Formula; Space group; Method; Cell volume per atom [Å3/atom]; observed
MgZr2N3; Pnma; DFT (r2SCAN); 11.6; -
TlCu4Se3; P4/mmm; DFT (r2SCAN); 19.4; -
Ag2SnSe2S; Cmc21; r²SCAN+rVV10; 26.0; -
Cs2Pd3S4; Fmmm; r²SCAN+rVV10; 25.9; Cs2Pd3S4 (C2/m): volume = 25.94 Å³/atom (diffraction)
BaV3O6; Immm; DFT (r2SCAN); 11.8; -
K2LiAlP2; Ibam; r²SCAN+rVV10; 22.6; -
Nb2AlB6; P6/mmm; DFT (r2SCAN); 9.0; -
Fe5Be; Cmmm; DFT (r2SCAN); 11.1; -